Simulation summary

When the rubidium lead fluoride Rb<sub>2</sub>PbF<sub>4</sub> (No. 139) is calculated with DFT-HSE06, the calculated electronic band gap is 4.4 eV. We ran DFT-r2SCAN on the iron palladium hydride FePdH<sub>2</sub> (No. 115) and found that its calculated electronic band gap is 0.0 eV. When Li<sub>2</sub>Al<sub>2</sub>SiS<sub>6</sub> (No. 5) is calculated with r2SCANh, the calculated electronic band gap is 4.3 eV. We ran DFT-HSE06 on RbCaH3 (Pm-3m) and found that its calculated electronic band gap is 4.5 eV. We ran DFT-HSE06 on chalcopyrite silver gallium telluride and found that its calculated electronic band gap is 1.2 eV. As measured, AgGaTe2 (I-42d) has a band gap of 1.32 eV. We ran DFT-HSE06 on BaAgSb (P63/mmc) and found that its calculated electronic band gap is 0.5 eV. We ran DD-r2SCANH with spin-orbit coupling on the lithium barium tin sulfide Li<sub>2</sub>BaSnS<sub>4</sub> (No. 121) and found that its calculated electronic band gap is 4.3 eV. In the lab, it shows a band gap of 3.07 eV (powder). When the lithium palladium hydride LiPdH<sub>2</sub> (No. 194) is calculated with DFT-r2SCAN, the calculated electronic band gap is 0.0 eV. When the thallium copper hafnium selenide TlCuHfSe<sub>3</sub> (No. 63) is calculated with DFT-HSE06, the calculated electronic band gap is 1.2 eV. When AgTe<sub>3</sub>I (No. 53) is calculated with DFT-HSE06, the calculated electronic band gap is 1.6 eV. We ran DFT-HSE06 on Hg(SeCN)<sub>2</sub> (No. 14) and found that its calculated electronic band gap is 3.2 eV. When the cesium iridium bromide Cs<sub>2</sub>IrBr<sub>6</sub> (No. 225) is calculated with DFT-HSE06, the calculated electronic band gap is 1.1 eV. When the gadolinium cobalt boride Gd<sub>2</sub>Co<sub>3</sub>B<sub>6</sub> (No. 65) is calculated with DFT-r2SCAN, the calculated electronic band gap is 0.0 eV. We ran DFT-HSE06 on Cd(HCO2)2 (Pnnm) and found that its calculated electronic band gap is 5.9 eV. We ran DFT-HSE06 on TiBr2Cl4 (P1) and found that its calculated electronic band gap is 2.3 eV. We ran DFT-HSE06 on potassium azide (No. 12) and found that its calculated electronic band gap is 5.6 eV.